Computed values

[r2SCAN meta-GGA] ScHfZnIn (P4mm), (110) surface, 6.7 Å film: mean nearest-neighbour distance = 2.889 Å, distance between the top and bottom atomic planes of the slab = 4.826 Å, shortest interatomic contact = 2.748 Å
[r2SCAN meta-GGA] tetragonal STO (I4/mcm, no. 140), Pb_{Ti}, 1 in 8: a-axis length = 5.552 Å, lattice parameter c = 7.943 Å, average distance from the dopant site to its 6 nearest neighbors = 2.103 Å, relative change in volume per atom = 2.745 %
[r²SCAN+SOC] (1 1 0)-oriented CaLaS2 surface (P4/mmm, no. 123), 8.6 Å film: surface energy = 0.59 J/m2
[DFT (PBEsol)] (11-20)-oriented BeZn2Se2Te surface (P3m1, no. 156), 9.9 Å film: calculated Eg (direct) = 1.946 eV
[DFT (PBEsol)] Tl2MnSiSe4 (I-42m, no. 121) (remark: not the ground state): largest atomic spin magnetic moment = 4.231 μB
[rMS-RPBEl] La4PtPd3 (Pmm2, no. 25), In_{Pd} (site 2 of 3), 16.7% In: density of states within about 0.4 eV of the Fermi energy = 0.748 states/eV per atom
[r²SCAN+rVV10] Cr4BiSe8 (R-3m, no. 166): density of states within about 0.4 eV of the Fermi energy = 0.350 states/eV per atom, electron spin polarization in an energy window around EF = 74.68 %, largest atomic spin magnetic moment = 3.136 μB
[HSE06 hybrid DFT] Fe4Pt2Pd3 (C2/m), (100) surface, 8.0 Å film: calculated band gap = 0.00 eV
[r2SCAN meta-GGA] (1 1 0)-oriented HfZrTi2N4 surface (P4mm, no. 99), 4.4 Å film: surface energy = 1.52 J/m2
[AM05] (0001)-oriented yttrium fluoride surface (P-3c1, no. 165), 6.9 Å film: electron affinity χ = 1.24 eV
[PBEsol+DMFT] (1 0 0)-oriented Ba2CrO3F surface (P4/nmm, no. 129), 9.8 Å film: calculated band gap = 1.78 eV
[HISS] MgTl2Cl4 (C2/m), (110) surface, 10.8 Å film: calculated band gap = 4.91 eV
[r2SCAN meta-GGA] (0 1 0)-oriented V3C2 surface (Cmcm, no. 63), 18.6 Å film: work function = 4.68 eV
[r²SCAN+rVV10] Ni2ZnSn2Pb2 (Cm, no. 8): atomic volume = 20.4 Å^3/atom
[HSE06 hybrid DFT] (1 1 0)-oriented TaRu3Ge2 surface (P4/mmm, no. 123), 8.5 Å film: density of states within about 0.2 eV of the Fermi energy = 0.296 states/eV per atom
[HSE06 hybrid DFT] (0 0 1)-oriented Ta8Pt surface (Fmmm, no. 69), 13.6 Å film: density of states within about 0.2 eV of the Fermi energy = 0.768 states/eV per atom
[PET-OMat-S (machine-learned potential)] Pt3Ni4 (R3m, no. 160) (remark: without LO-TO splitting): highest phonon wavenumber at q = 0 (without LO–TO splitting) = 273 cm⁻¹
[DFT (PBEsol)] InAl5Sb6 (Pm), neutral In vacancy, 48-atom cell (remark: doubtful): total spin magnetic moment of the cell = 0.208 μB, largest atomic spin magnetic moment = 0.040 μB
[HSE06 hybrid DFT] In5SnSb3Te (P1, no. 1), neutral Sb_{In} (site 4 of 5), 30-atom cell, from the pure elements (remark: doubtful: it includes the strain energy of another functional's geometry): formation energy = 1.29 eV
[DFT-LDA] MnPtS4 (P2/m): largest atomic spin magnetic moment = 2.793 μB
[DFT (PBEsol)] Sc4IrPd3 (P4/mmm, no. 123): density of states within about 0.4 eV of the Fermi energy = 0.667 states/eV per atom
[DFT (PBEsol)] (0 0 1)-oriented YAgSSe surface (P21, no. 4), 13.0 Å film: electron affinity χ = 4.53 eV
[r2SCAN meta-GGA] A15 V3Sn (Pm-3n), Mo substituting for V, 4.17% Mo: a-axis length = 4.941 Å, average distance from the dopant site to its 14 nearest neighbors = 2.878 Å, relative change in volume per atom = 0.357 %
[r2SCAN meta-GGA] In4P3Sb (Pmm2), Fe substituting for In (next to 2 P and 2 Sb), 1 in 16: total spin magnetic moment of the cell = 3 μB, largest atomic spin magnetic moment = 2.977 μB
[DFT (PBEsol)] (0 1 0)-oriented Zr2CoGe2 surface (C2/m, no. 12), 7.9 Å film: density of states within about 0.2 eV of the Fermi energy = 0.906 states/eV per atom
[HSE06 hybrid DFT] (0 0 1)-oriented CaGa2Al surface (Pnma, no. 62), 5.6 Å film: work function = 3.76 eV
[AM05] hafnium titanate (Pnc2, no. 30), neutral V_{Ti}, 24-atom cell, from the pure elements (remark: doubtful: it includes the strain energy of another functional's geometry): formation energy = 16.16 eV
[GFN1-xTB (tight binding)] 2H-indium arsenide: atomic volume = 28.1 Å^3/atom; vs observed: InAs (F-43m): volume 27.79 Å³/atom (diffraction)
[HSE06 hybrid DFT] (1 1 0)-oriented AuSnBi surface (F-43m, no. 216), 7.2 Å film: density of states within about 0.2 eV of the Fermi energy = 0.217 states/eV per atom
[r2SCAN meta-GGA] MgCrO3 (R-3, no. 148): a-axis length = 4.976 Å, lattice parameter c = 13.67 Å
[r2SCAN meta-GGA] Ta3W3B4 (Cm): density of states within about 0.4 eV of the Fermi energy = 0.303 states/eV per atom
[HSE06+D3(BJ)] In7GaSe8 (Cm, no. 8): calculated band gap = 1.20 eV